Calculated properties

compound  symmetry  system  theory  remark  result  expt.
Cr6Ga2Al3  #186  -  PBE  -  atomic volume 14.2 Å3/atom  -
AlGaO3  #161  (0001)-plane biaxial strain: +1.2%  r2SCAN  without LO-TO splitting  top zone-centre optical mode 712 cm⁻¹  -
Ge2C  I4/mmm  -  rev-vdW-DF2  -  ρ 5.797 g/cm^3; average nearest-neighbor distance ⟨dNN⟩ 2.415 angstrom; unit-cell parameter a 2.902 angstrom; length of lattice vector c 10.70 angstrom; average C-site bond length (8 nearest neighbors) 2.415 angstrom  -
Al4PAs2Sb  #156  -  PBE  -  Debye temperature from elastic constants 368.8 K; reciprocal of the direction-averaged inverse hole effective mass 0.271 m₀  -
WMo2S4Se2  #8  -  PBE+D3(BJ)  doubtful  electron band mass 0.58 m₀  -
ZnGeCl6  -  sheet  PBEsol  without LO-TO splitting  top zone-centre optical mode 345 cm⁻¹  -
Cd2SSe  #156  +1.5% axial strain along [0001] at fixed cross-section  PBEsol  -  E_strain 1.433 meV per atom; uniaxial stress (+ tensile, − compressive) 1.346 GPa  -
Sc2GaAlO6  #146  +3% biaxial (0001) strain at constant perpendicular cell length  PBEsol  doubtful  electron band mass 2.15 m₀  -
Ge4SSe2Te  #6  uniaxial strain ∥ [010]: -2.25%  rev-vdW-DF2  -  reciprocal of the direction-averaged inverse hole effective mass 0.307 m₀; E_strain 2.152 meV per atom; uniaxial stress (+ tensile, − compressive) -1.240 GPa  -
R8 germanium  #148  -  GFN1-xTB (tight binding)  -  atomic volume 22.4 Å3/atom  Ge (Fd-3m): volume = 22.63 Å³/atom (diffraction)
silver indium molybdate (AgInMo2O8)  #82  -  CHGNet 0.3.0 (machine-learned potential)  -  atomic volume 13.1 Å3/atom  -
InAuS3  #15  -  PET-OMAD-S (machine-learned potential)  -  lowest optical phonon frequency at Γ (imaginary shown as negative) 43.05 cm⁻¹  -
cubic LaAlO3  Pm-3m  +1% biaxial strain in the (001) plane  PBE  -  atomic volume 11.2 Å3/atom  unstrained LaAlO3 (Pm-3m): volume = 11.08 Å³/atom (diffraction)
Hg3Te2S  I4/mmm  at 3 GPa  LDA  -  near-Fermi-level density of states (DOS, window half-width ≈ 0.2 eV) 0.486 states/eV per atom  -
WSeTe  -  2D slab, isotropic in-plane strain of +2.4%  HSE06@PBE  -  computed lowest direct bandgap 1.422 eV  -
PtAsF  -  2D slab, +3% in-plane uniaxial strain perpendicular to the shortest lattice vector  r2SCAN  doubtful  E_vac − E_CBM 4.23 eV  -
Ti2PtPdSi4  #6  at 2.5 GPa  PBE  -  near-Fermi-level density of states (DOS, window half-width ≈ 0.2 eV) 0.433 states/eV per atom  -
MgCoGe2O6  C2/c  -  PBE+U  -  atomic volume 11.3 Å3/atom  -
Pd2AuAg  Fm-3m  -  LDA  -  atomic volume 15.3 Å3/atom  -
SrB2SnO6  #148  keeping the CaB2SnO6 lattice  HSE06@PBE  -  computed lowest direct bandgap 6.463 eV  -
LaB2  #139  keeping the LaC2 lattice  PBE  -  computed bandgap 0.00 eV  -
BaPbSr2Hf4O12  #139  (001)-plane biaxial strain: -0.5%  r2SCAN  -  atomic volume 13.9 Å3/atom  -
In3GaAlP5  #44  -  LAK  -  electron band mass 0.19 m₀  -
Mn2Ir2SnSi  Pmn21  -1% biaxial strain in the (001) plane  PBE  -  near-Fermi-level density of states (DOS, window half-width ≈ 0.4 eV) 0.527 states/eV per atom; spin polarisation in the vicinity of the Fermi level -21.29 %; largest atomic spin magnetic moment 3.529 Bohr magnetons; E_strain 1.255 meV per atom; average in-plane stress (tensile positive) -1.066 GPa  -